DFT results

1. Zn2(AsO4)(OH) (P-1): r2SCAN formation energy -1.49 eV/atom [observed: Zn2(AsO4)(OH) (Pnnm): formation enthalpy -1402 kJ/mol (powder, 298.15 K, acid-solution calorimetry in 5 N HCl)]
2. CoPdPt2 (P4/mmm), (111) surface: RPBE (remark: on (111), nearest to Co) barrier to splitting gaseous O2 in RPBE 0.06 eV